Computed values

HISS run on ordered W0.5Mo0.5S0.25Te1.75 (P3m1, trigonal) finished: theoretical widest gap near the Fermi level = 0.519 eV, theoretical gap between filled and empty levels = 0.519 eV
r2SCAN+SOC run on LuRhSn (P-62m), (10-10) surface, 19.5 Å film finished: density of states within about 0.2 eV of the Fermi level = 0.585 states/eV per atom
GGA-PBEsol run on YPO4 (P6222, hexagonal) finished: volume = 20.4 Å³ per atom [experiment: YPO4 (I41/amd): volume 11.87 Å³/atom (diffraction)]
PET-MAD-S 1.6 (machine-learned potential) run on Mg3SnSTeSe2 (Cm) finished: formation energy = -1.08 eV per atom
HSE run on HgP2 (P63/mmc, hexagonal) finished: theoretical widest gap near the Fermi level = 0.338 eV, theoretical gap between filled and empty levels = 0.338 eV
GGA-PBEsol run on CsLiCdTe2 (I-4m2) finished: bulk modulus = 20 GPa
r²SCAN run on Sr2ScPd7P3 (I-4m2, tetragonal) finished: density of states within about 0.4 eV of the Fermi level = 0.389 states/eV per atom
r²SCAN run on Mo3MnAl2C2 (P3m1, trigonal) finished: net magnetic moment = 0.27 μB per atom
MS-B86bl run on Pd3Al (P4/mbm, tetragonal) finished: density of states within about 0.4 eV of the Fermi level = 0.591 states/eV per atom
HSE run on Cs2SnBrClI2 (C2/m, monoclinic) finished: energy of mixing from Cs2SnCl2I2 and Cs2SnBr2I2 in the I4/mmm structure = 1.321 meV/atom
HSE run on ordered Cd0.8Zn0.2Se0.2Te0.8 (I-4m2, tetragonal), (100) surface, 9.0 Å film finished: theoretical smallest direct gap = 2.122 eV
r²SCAN run on LaSc5Zn4, (101) film, about 10 Å thick (on the ordered crystal's own axes), with Mg for the outermost Sc finished: density of states within about 0.2 eV of the Fermi level = 0.927 states/eV per atom
SevenNet-0 (machine-learned potential) run on Mo4Pd5Pt3 (C2) finished: highest zone-centre vibration of the computed cell = 194.6 cm⁻¹, energy of mixing from MoPt2 and MoPd2 in the Immm structure = -41.99 meV/atom
HSE06+D3 run on Ba5SrS3I6 (Cm) finished: mean distance from Sr to its 6 nearest neighbours = 3.196 Å, mean distance from Ba to its 6 nearest neighbours = 3.319 Å
r2SCAN+D3(BJ) run on AlBNP (R3m, rhombohedral), neutral interstitial O atom, 64-atom cell finished: largest shift of a host atom = 0.451 Å
HSE run on Mg3Al (Fmmm, orthorhombic) finished: theoretical band gap = 0.00 eV
HSE run on Ga7As4Sb3 (Cm, monoclinic) finished: theoretical widest gap near the Fermi level = 0.655 eV, theoretical gap between filled and empty levels = 0.655 eV
GGA-PBEsol run on ZrRhAu (I4mm), (100) surface, 8.5 Å film finished: work function = 4.00 eV
r²SCAN run on orthorhombic SrSnO3 (Pnma, orthorhombic), In replacing Sn, 12.5% In finished: theoretical widest gap near the Fermi level = 2.771 eV, theoretical gap between filled and empty levels = 0.000 eV [experiment: undoped SrSnO3 (perovskite, Pnma): optical gap 4.06 eV]
GGA-PBEsol run on cubic CsCdCl3, neutral Cl vacancy, 35-atom cell finished: theoretical widest gap near the Fermi level = 1.705 eV, theoretical gap between filled and empty levels = 0.000 eV [experiment: undoped CsCdCl3 (P63/mmc): optical gap 4.75 eV (optical absorption)]
HSE run on SrRhO6At (P312, trigonal), (11-20) surface, 5.4 Å film finished: theoretical band gap = 2.46 eV
GGA-PBEsol run on BaIrP (Cmce) finished: volume = 24.1 Å³ per atom
rev-vdW-DF2 run on Al2NP (R3m, rhombohedral), neutral Al vacancy (4-fold site), 52-atom cell (remark: doubtful) finished: net spin moment of the cell = 0.229 μB, largest spin moment on one atom = 0.032 μB
r2SCAN+SOC run on Ti5Sn4 (P63/mcm, hexagonal), neutral Sn vacancy (9-fold site), 36-atom cell finished: density of states within about 0.4 eV of the Fermi level = 0.855 states/eV per atom